Calculated properties

LDA gives germanium diselenide (GeSe₂) (P3̄m1, trigonal) (remark: doubtful: it includes the strain energy of another functional's geometry) a heat of formation of -0.14 eV/atom. Measurements on GeSe2 (phase not stated) find a formation enthalpy of -90 kJ/mol (298 K). GGA-PBEsol gives IrMo (P6̄m2, hexagonal) a heat of formation of -0.21 eV/atom. LDA gives ordered SnS₀.₅Se₀.₅ (Pmc2₁, orthorhombic) (remark: doubtful: it includes the strain energy of another functional's geometry) a heat of formation of -0.47 eV/atom. GGA-PBEsol gives Sn₃Au₇Pd₂ (P3m1, trigonal) a heat of formation of -0.15 eV/atom. PET-OMat-S (machine-learned potential) gives ordered AgGa₁.₇₅Al₀.₂₅ (Amm2, orthorhombic) a heat of formation of 0.01 eV/atom. GGA-PBEsol gives ordered Hf₀.₅Zr₀.₅O₂ (P4̄m2, tetragonal) a heat of formation of -3.55 eV/atom. GGA-PBE predicts that ordered AlP₀.₂₅As₀.₅Sb₀.₂₅ (R3m, rhombohedral) (remark: doubtful: it includes the strain energy of another functional's geometry) has a heat of formation of -0.40 eV/atom. GGA-PBEsol gives Co3Au2Ag3Sn4 (P2/m) (remark: doubtful: it includes the strain energy of another functional's geometry) a heat of formation of 0.07 eV/atom. r²SCAN predicts that ordered PbSi₀.₅Ge₁.₅ (P3m1, trigonal) has a heat of formation of 0.28 eV/atom. GGA-PBE predicts that Zn₄CuO₅ (Imm2, orthorhombic) (remark: doubtful) has a heat of formation of -1.33 eV/atom. MS2 predicts that Tl3I2Br (P-6m2) has a heat of formation of -0.71 eV/atom. PW91 predicts that AlGaInP₃ (C222, orthorhombic) (remark: doubtful: it includes the strain energy of another functional's geometry) has a heat of formation of -0.42 eV/atom. GGA-PBEsol gives Ga₂HgBa₂O₆ (R3̄m, rhombohedral) a heat of formation of -1.77 eV/atom. SCAN predicts that SnHfCd₄O₈ (P2/m, monoclinic) (remark: doubtful: it includes the strain energy of another functional's geometry) has a heat of formation of -1.97 eV/atom. WC predicts that Ga₂InScSe₆ (R3, rhombohedral) has a heat of formation of -0.77 eV/atom. PET-OMAD-S (machine-learned potential) predicts that SnSi₁₁ (Pmm2, orthorhombic) has a heat of formation of 0.04 eV/atom. GGA-PBEsol gives Co2NiCu2 (Imm2) a heat of formation of 0.12 eV/atom. LDA predicts that AlIr (R3̄m, rhombohedral) has a heat of formation of -0.62 eV/atom. Measurements on AlIr (Pm-3m) find a formation enthalpy of -185 kJ/mol (give or take 0.018, by direct synthesis calorimetry). r²SCAN predicts that WSeTe (P3m1, trigonal) (remark: doubtful: it includes the strain energy of another functional's geometry) has a heat of formation of -0.29 eV/atom. r²SCAN gives ordered PbHf₀.₅Zr₀.₅O₃ (P4/mmm, tetragonal) (remark: doubtful: it includes the strain energy of another functional's geometry) a heat of formation of -2.79 eV/atom. GGA-PBE gives Ni₂CoWSi₈ (P2/m, monoclinic) a heat of formation of -0.19 eV/atom. LDA gives β-Pd₃Mg (Pm3̄m, cubic) a heat of formation of -0.48 eV/atom. BLYP predicts that Ta2Nb3VN6 (P3m1) (P3m1 order with 0% unlike pairs) (remark: doubtful: it includes the strain energy of another functional's geometry) has a heat of formation of -1.24 eV/atom. SevenNet-l3i5 (machine-learned potential) gives VSeTe (P-6m2) (remark: doubtful: it includes the strain energy of another functional's geometry) a heat of formation of -0.48 eV/atom.